Calculated properties

Formula	Symmetry	Case	Method	Remark	Result	experiment
monoclinic TiSnSi₂O₈	#6	-	DFT (r2SCAN)	-	V/N 9 Å3/atom	-
orthorhombic RbAuSe	#63	+1.6% biaxial strain in the (100) plane	DFT (r2SCAN)	-	hole effective mass m_h* harmonically averaged over directions 0.817 m_e	-
tetragonal TiSiO₄	#82	-	DFT (PBE)	doubtful	CBM effective mass 3.86 m_e	-
In2ScGaO6	P-6m2	on the lattice of In2ScAlO6	DFT (r2SCAN)	-	bulk modulus B 203 GPa	-
Ag3Cu3Sn2	Pm	+1.6% uniaxial strain along [001]	DFT (PBEsol)	-	V/N 16 Å3/atom	-
beta-MgCl₂	#164	-	HSE06@PBE	-	calculated band gap E_g 6.9 eV	MgCl2 (R-3m): band gap 7.5 eV (estimated from Cl K X-ray emission and absorption spectra)
monoclinic K₂AuF₄	#12	started as P2/c	DFT (r2SCAN)	-	energy relative to the C2/m phase -0.01 meV atom⁻¹	-
GaS	-	two-dimensional structure, +3.6% biaxial strain in its plane	DFT (PBEsol)	-	strain energy 21.60 meV atom⁻¹; avg. in-plane σ_2D (tension > 0) 3.241 N/m	-
Ba3TaTi2O9	P4/mmm	+1.5% uniaxial strain along [110]	DFT (PBE)	-	cell parameter a 4.090 Å; lattice parameter c 12.24 Å; ρ 6.754 g/cc; avg. NN distance r_NN 2.175 Å; minimum first-shell coordination distance d_min of Ti 1.966 Å; d_max from Ti to its first coordination shell 2.154 Å	-
tetragonal GeSiS₄	#82	-1.5% uniaxial strain along [001]	DFT (PBE)	without LO-TO splitting	highest phonon wavenumber at q = 0 (without LO–TO splitting) 512 cm⁻¹	-
orthorhombic CoAg	#25	on the lattice of CoCu	DFT (PBEsol)	-	magnetic moment per atom 0.7 Bohr magnetons per atom	-
orthorhombic Si₂GeO₆	#21	-0.8% biaxial strain in the (001) plane	rigid-ion Morse (force field)	-	strain energy 0.782 meV atom⁻¹; mean biaxial stress (tension positive) -1.057 GPa	-
rhombohedral ScHO₂	#166	-	r2SCAN+D3(BJ)	-	V/N 10 Å3/atom	-
AlGa3P4	P-43m	+2.4% biaxial strain in the (001) plane	DFT (PBEsol)	-	hole effective mass m_h* harmonically averaged over directions 0.229 m_e; strain energy 9.253 meV atom⁻¹; mean biaxial stress (tension positive) 3.054 GPa	-
rhombohedral GeTaCSn	#160	-	DFT (r2SCAN)	-	density of electronic states g(E) within roughly 0.2 eV on either side of the Fermi level 0.369 states/eV per atom; average Fermi velocity 7.092 10⁵ m/s	-
cubic CoPt	#221	-	DFT (PBEsol)	-	density of electronic states g(E) within roughly 0.2 eV on either side of the Fermi level 1.716 states/eV per atom; average Fermi velocity 2.351 10⁵ m/s; spin polarization near E_F -82.43 %; maximum site-projected spin moment 1.894 μ_B	CoPt (P4/mmm): ordered moment 1.7 μB (powder, for Co, neutron diffraction)